According to PET-MAD-S 1.6 (machine-learned potential), In2GaAlSb4 (Pmm2) has an average volume per atom of 32 Å³ per atom.

According to GFN1-xTB (tight binding), ordered Ge0.2Si0.8 (R3m) ((10-10)-plane biaxial strain: +1%) has an average volume per atom of 23 Å³ per atom.

At the PET-OMat-S (machine-learned potential) level, Ag8Cu7Al (P3m1) (-1.5% strain applied along the [11-20] axis) shows an average volume per atom of 15 Å³ per atom.

According to PBE+D3(BJ), AgAl5S8 (F-43m) (under 9 GPa) has an average volume per atom of 17 Å³ per atom.

At the optB88-vdW level, K3NaS2O8 (P-3m1) shows an average volume per atom of 14 Å³ per atom. Measurements on it find a volume of 14.59 Å³/atom (diffraction).

According to Vashishta (force field), 2H-SiC (P63mc) (-0.5% uniaxial strain along [0001]) has an average volume per atom of 10 Å³ per atom. As measured, unstrained SiC (P63mc) has a volume of 10.34 Å³/atom (diffraction).

At the EAM (force field) level, Ni (Fm-3m) shows an average volume per atom of 11 Å³ per atom. Experiment gives Ni (Fm-3m) a volume of 10.94 Å³/atom (diffraction).

According to PBEsol, Li3V3NbO8 (C2/m) ((001)-plane biaxial strain: -3%) has an average volume per atom of 9 Å³ per atom.

According to vdW-DF-C09, SnGeBi4Se8 (C2/m) has an average volume per atom of 27 Å³ per atom.

According to EAM (force field), TiWAl2Co2 (C222_1) has an average volume per atom of 15 Å³ per atom.

According to PBE, cubic perovskite CsSrF3 has an average volume per atom of 23 Å³ per atom.

According to PBEsol, TaSiC2 (P3m1) (P3m1-ordered, unlike-pair fraction 38%) has an average volume per atom of 12 Å³ per atom.

According to PBE, KLaRuO4 (I4mm) has an average volume per atom of 14 Å³ per atom.

At the optB88-vdW level, HgZnSn2O6 (R3) ((0001)-plane biaxial strain: +2.4%) shows an average volume per atom of 13 Å³ per atom.

At the PBEsol level, K2PtC2 (P-3m1) shows an average volume per atom of 23 Å³ per atom.

According to PBE, Y2AgGa (P4/mmm) (under 3 GPa) has an average volume per atom of 23 Å³ per atom.